SrMg15Te8S8 (space group C2), (20-3) surface plane
functional: r²SCAN
specific surface energy: 0.5 J m⁻²

BaZnO2 (space group P3121)
functional: r²SCAN
electron density-of-states effective mass: 0.40 m_0
density of states effective mass of holes mdh: 4.79 m_0
minimum energy separation to the next conduction band for states near the CBM: 1.45 eV
electron effective mass in the lightest direction: 0.38 m_0
electron effective mass in the heaviest direction: 0.42 m_0
magnitude of the exchange splitting of the conduction band edge: 0.00 eV

Pd4Sn (space group Cmmm)
functional: r²SCAN
net spin moment: 0.0 μB/atom

Hf2ZrFe9 (space group R-3m), (01-12) surface
functional: r²SCAN
specific surface energy: 2.5 J m⁻²

CaGeN (space group P4/nmm)
functional: a search for hops corrected in HSE06 (with a learned potential, which alone relaxed some or all structures)
lowest barrier to long-range interstitial Cu migration with the HSE06 hybrid functional: 1.412 eV

Ag3Ge5P6 (space group I-43m)
functional: r2SCAN+rVV10
net spin moment: 0.0 μB/atom

Sc2ZnN (space group P4/nmm)
functional: r²SCAN
ρ: 4.67 g cm⁻³
energy above the convex hull of competing phases: 152 meV atom⁻¹
cohesive energy (E_coh): 4.72 eV atom⁻¹
DOS at the Fermi level: 0.35 per eV per atom

SrCeN2 (space group R-3m)
functional: r²SCAN
average volume per atom: 17 Å³/atom
measured: volume 17.00 Å³/atom (diffraction)

AuF (space group Fm-3m)
functional: r²SCAN
enthalpy of formation: -0.3 eV atom⁻¹

Cs4InI5 (space group I4)
functional: r2SCAN+rVV10
modulus of rigidity: 4 GPa
modulus of elasticity in tension: 11 GPa

La2Ti2O7 (space group P21), interstitial Mg
functional: the study of a defect (r2SCAN, against HSE06's band edges, with one trapped carrier's self-interaction removed)
ΔHf of the defect at EF = E_VBM + Eg/2 in its most favorable growth limit: -2.02 eV
midgap interstitial formation energy E_form relative to the elemental phase: -3.49 eV

MgGa2SiN4 (space group I-42m)
functional: r²SCAN
ε_elec from r2SCAN: 4.79

Zn2GeTe4 (space group I-42m)
functional: HSE06
calculated Eg^dir: 1.62 eV

Hg2Au3In3Te8 (space group P-4)
functional: HSE06
calculated band-gap energy: 0.0 eV

GdCuSn (space group P63mc)
functional: r²SCAN
largest atom-resolved magnetic moment: 7.11 μB
saturation magnetic polarisation Js: 0.00 T
Fermi-level spin polarization magnitude: 0.00 %
ferromagnetic stabilization energy relative to the lowest competing magnetic order: -11 meV per magnetic atom
measured: ordered moment 6 μB (polycrystal, for Gd, 4 K, neutron powder diffraction)

Mg3Nb6O11 (space group P-3m1)
functional: r2SCAN, without spin-orbit coupling, averaged at 300 K, over all directions
average hole effective mass: 2.11 m_0